Calculated properties

HgLi2Se (space group Fm-3m) | DFT-r2SCAN | ΔEf: -0.8 eV per atom
Ga5AgTa2 (space group P4/mmm) | SevenNet-0 (machine-learned potential) (remark: without LO-TO splitting) | highest-frequency Γ mode without LO–TO splitting: 183 cm^-1
LaNiSi2 (space group R-3m) | optB86b-vdW | ΔEf: -0.8 eV per atom
ZnMgRb2STe2 (space group Cm) | DFT-HSE06 | calculated band-gap energy: 3.0 eV
SnIrRuMg (space group F-43m) | DFT-PBEsol | frequency of the lowest Γ-point optical mode (negative values denote imaginary frequencies): 149.5 cm^-1 | total EPC strength λ: 0.109 | 300 K electron mean free path: 33.55 nm
Sr2BaAs2 (space group P-3m1) | DFT-r2SCAN | conduction-band effective mass: 0.67 m_0
GaAuTe2 (space group P1), +0.5% (001) biaxial strain | rVV10 (remark: doubtful: the gap is so narrow that the bands may be crossed or inverted) | calculated Eg^dir: 0.473 eV
Zn4KP2As (space group P4/mmm), in the RbZn4P2As lattice | PBEsol+SOC (remark: without LO-TO splitting) | highest-frequency Γ mode without LO–TO splitting: 305 cm^-1
Bi2Sr2O7 (space group Imma), -2.4% [001] uniaxial strain, lateral dimensions fixed | DFT-PBEsol | frequency of the lowest Γ-point optical mode (negative values denote imaginary frequencies): 39.57 cm^-1
Au3Zr2 (space group P4/nmm) | DFT-r2SCAN | ΔEf: -0.6 eV per atom
AlAgS2 (space group P3m1) | GLLB-SC | calculated band-gap energy: 3.1 eV [measured: AlAgS2 (chalcopyrite, I-42d): band gap 3.13 eV]
AuAgBa2Sb2 (space group Pc), +1% axial strain in the [100] direction | DFT-r2SCAN | frequency of the lowest Γ-point optical mode (negative values denote imaginary frequencies): 42.23 cm^-1
InLaTe2 (space group R3m), +2% [11-20] uniaxial strain, lateral dimensions fixed | DFT-r2SCAN | frequency of the lowest Γ-point optical mode (negative values denote imaginary frequencies): 38.79 cm^-1 | mean high-frequency relative permittivity: 9.199 | directionally averaged long-wavelength refractive index: 3.033
TiSi2C3 (space group P3m1), at 10 GPa | PBEsol+DMFT | largest local d moment surviving at long times in the paramagnet: 0.000 μ_B | largest equal-time local magnetic moment of any d shell: 1.470 μ_B
CdCsAs (space group P4/nmm) | vdW-DF3-opt2 (remark: doubtful: it includes the strain energy of another functional's geometry) | ΔEf: -0.5 eV per atom
ThCr2Si2-type Co2LaP2 (space group I4/mmm), at 6 GPa | MACE-MPA-0 (machine-learned potential) (remark: without LO-TO splitting) | highest-frequency Γ mode without LO–TO splitting: 352 cm^-1 [measured: Co2LaP2 (I4/mmm) at ambient pressure: highest zone-centre phonon 347.6 cm⁻¹ (single crystal, Raman)]
LaYPd2Ga2 (space group P-3m1) | MACE-MPA-0 (machine-learned potential) (remark: without LO-TO splitting) | highest-frequency Γ mode without LO–TO splitting: 179 cm^-1
Al2InBN4 (space group P-42m), +2% (001) biaxial strain | CHGNet 0.3.0 (machine-learned potential) | E_strained − E_unstrained: 5.322 meV/atom | direction-averaged in-plane stress σip (positive for tension): 4.171 GPa
ordered Sr3As0.5P1.5 (space group Cm) | PBEsol+D3 (remark: doubtful: it includes the strain energy of another functional's geometry) | ΔEf: -1.1 eV per atom
Ag2LiGe (space group Fm-3m) | DFT-PBEsol | incompressibility: 80 GPa
SiC (space group P3m1) | Tersoff (force field) | V/N: 10 Å3/atom [measured: SiC (24-layer polytype, R3m): volume 10.37 Å³/atom (diffraction)]
ordered CsIn0.5Ga0.5Se2 (space group C2) | B3PW91 (remark: doubtful: it includes the strain energy of another functional's geometry) | mixing enthalpy with respect to C2/c CsInSe2 and C2/c CsGaSe2: 4.529 meV/atom
Rb2CaMgF6 (space group Fm-3m) | DFT-PBEsol (remark: without LO-TO splitting) | highest-frequency Γ mode without LO–TO splitting: 470 cm^-1
ordered Sc0.6In0.2Al0.2N (space group Imm2) | DFT-r2SCAN | ΔEf: -1.5 eV per atom
MoTaHf2C4 (space group I4/mmm) | PBEsol+DMFT | largest local d moment surviving at long times in the paramagnet: 0.166 μ_B | largest equal-time local magnetic moment of any d shell: 1.745 μ_B | quasi-particle mass in units of the bare band mass: 1.069
Al5CoLa (space group P4/mmm) | DFT-r2SCAN | frequency of the lowest Γ-point optical mode (negative values denote imaginary frequencies): 132.8 cm^-1
Al3ZnLa (space group I-4m2), in the LaZnGa3 lattice | DFT-PBEsol | calculated band-gap energy: 0.0 eV
PtRhMnSc (space group F-43m) | DFT-HSE06 | density of electronic states g(E) within roughly 0.2 eV on either side of the Fermi level: 0.260 states/eV per atom | spin polarisation near the Fermi level: 58.56 % | shear modulus (VRH average): 41.64 GPa | Young's modulus (Voigt–Reuss–Hill average): 114.6 GPa | c11: 171.4 GPa | c12: 146.8 GPa
Hf4CO3 (space group Pm-3m) | DFT-PBEsol | calculated band-gap energy: 0.0 eV
ordered GaSbTe2.5Se0.5 (space group Cm) | HSE06+D3(BJ) | calculated band-gap energy: 0.9 eV
SnO2 (space group Pbca) | DFT-PBEsol | frequency of the lowest Γ-point optical mode (negative values denote imaginary frequencies): 85.37 cm^-1
PbAgP (space group R3m) | DFT-r2SCAN | V/N: 29 Å3/atom